Calculated properties

DFT (r2SCAN) predicts that Y3MgAlS7 (space group P63) has a mean atomic volume of 20.9 Å³ per atom.

DFT (r2SCAN) predicts that Pd4Zn (space group R-3m) has a mean atomic volume of 14.6 Å³ per atom.

DFT (r2SCAN) predicts that Ba2MgPd2 (space group C2/m) has a mean atomic volume of 29.2 Å³ per atom.

DFT (r2SCAN) gives VZn6 (space group Fm-3m) a mean atomic volume of 15.5 Å³ per atom.

DFT (r2SCAN) gives Ti4PdPt (space group P4/mmm) a mean atomic volume of 15.9 Å³ per atom.

DFT (r2SCAN) predicts that Ti3AlO (space group Pm-3m) has a mean atomic volume of 13.8 Å³ per atom.

DFT (r2SCAN) gives Na3GaNp3S8 (space group R-3m) a mean atomic volume of 24.2 Å³ per atom.

DFT (r2SCAN) predicts that MnPt3 (space group I4/mmm) has a mean atomic volume of 15.0 Å³ per atom. In the lab, MnPt3 (Pm-3m) shows a volume of 14.83 Å³/atom (diffraction).

DFT (r2SCAN) predicts that Ti5CO2N2 (space group R-3m) has a mean atomic volume of 9.8 Å³ per atom.

r2SCAN+rVV10 predicts that Y2MgBi (space group P4/mmm) has a mean atomic volume of 27.4 Å³ per atom.

DFT (r2SCAN) predicts that Fe2GaSi (space group P4/mmm) has a mean atomic volume of 10.9 Å³ per atom.

DFT (r2SCAN) predicts that LaAu6Al4 (space group P-6m2) has a mean atomic volume of 18.4 Å³ per atom.